When Ba4SnSiTe8 (Pm) is calculated with r2SCAN, the density is 5.143 g/cm³, the mean distance to the nearest neighbour is 2.883 Å, the lattice constant a is 7.814 Å, the lattice constant b is 7.782 Å, the lattice constant c is 9.588 Å and the β of the conventional cell is 108.1 °.

We ran r2SCAN on NaInHfF6 (P312) and found that its density is 4.321 g/cm³, its mean distance to the nearest neighbour is 2.124 Å, its lattice constant a is 5.851 Å and its mean distance from the Hf site to its 6 nearest neighbours is 2.007 Å.

We ran HSE06 on triclinic WScY<sub>5</sub>O<sub>12</sub> (P1) and found that its density is 5.763 g/cm³, its mean distance to the nearest neighbour is 2.052 Å, its lattice constant a is 6.281 Å, its lattice constant b is 6.411 Å, its lattice constant c is 6.446 Å and its mean distance from Sc to its 6 nearest neighbours is 2.178 Å.

When monoclinic SnIn<sub>2</sub>I<sub>4</sub> (C2/m) (pressurized to 2 GPa) is calculated with PBEsol, the density is 6.010 g/cm³, the mean distance to the nearest neighbour is 3.112 Å, the shortest distance from I to its first shell of neighbours is 3.071 Å, the longest distance from I to its first shell of neighbours is 3.685 Å and the change in volume is -21.06 %.

We ran r2SCAN on NaCl-type strontium oxide (+1.2% equibiaxial strain in (110)) and found that its density is 4.900 g/cm³, its mean distance to the nearest neighbour is 2.591 Å, its shortest distance from O to its first shell of neighbours is 2.591 Å, its longest distance from O to its first shell of neighbours is 2.616 Å and its strain normal to the (110) plane is -0.731 %. Measurements on unstrained SrO (rock-salt, Fm-3m) find a density of 5.1 g/cm³.

We ran r2SCAN on tetragonal ruthenium sesquisilicide (Ru<sub>2</sub>Si<sub>3</sub>) (I4/mmm) and found that its density is 7.382 g/cm³, its mean distance to the nearest neighbour is 2.507 Å, its lattice constant a is 3.115 Å, its lattice constant c is 13.28 Å and its mean distance from the Si site to its 14 nearest neighbours is 2.735 Å. In experiments on Ru2Si3 (Pbcn), the density is 6.96 g/cm³ (300 K).

When chalcopyrite MgSiAs2 (I-42d) is calculated with r2SCAN, the density is 3.593 g/cm³, the mean distance to the nearest neighbour is 2.424 Å, the lattice constant a is 5.911 Å, the lattice constant c is 10.70 Å and the mean distance from the Mg site to its 4 nearest neighbours is 2.614 Å. In the lab, MgSiAs2 (I-42d) shows a = 5.908, c = 10.6 Å.

We ran r2SCAN on tetragonal Ga<sub>4</sub>InCuTe<sub>8</sub> (P-42m) and found that its density is 5.606 g/cm³, its mean distance to the nearest neighbour is 2.643 Å, its lattice constant a is 5.971 Å, its lattice constant c is 12.28 Å and its mean distance from the Te site to its 3 nearest neighbours is 2.672 Å.

We ran r2SCAN on rhombohedral AgNi<sub>2</sub>Ir (R-3m) and found that its density is 13.15 g/cm³, its mean distance to the nearest neighbour is 2.573 Å, its lattice constant a is 2.679 Å and its mean distance from the Ir site to its 12 nearest neighbours is 2.608 Å.

When rhombohedral ErRbK<sub>2</sub>I<sub>6</sub> (R3) is calculated with PBEsol, the density is 3.822 g/cm³, the mean distance to the nearest neighbour is 3.151 Å, the lattice constant a is 8.564 Å, the lattice constant c is 22.42 Å and the mean distance from the Er site to its 6 nearest neighbours is 3.005 Å.

When MoZn2 (R-3m) is calculated with r2SCAN, the density is 8.539 g/cm³, the mean distance to the nearest neighbour is 2.711 Å, the lattice constant a is 2.764 Å, the lattice constant c is 19.99 Å and the mean distance from the Zn site to its 12 nearest neighbours is 2.743 Å.

We ran r2SCAN on Sn2PbSiO8 (Cmmm) and found that its density is 7.347 g/cm³, its mean distance to the nearest neighbour is 1.922 Å, its lattice constant a is 6.551 Å, its lattice constant b is 6.602 Å, its lattice constant c is 6.278 Å and its mean distance from the Pb site to its 6 nearest neighbours is 2.149 Å.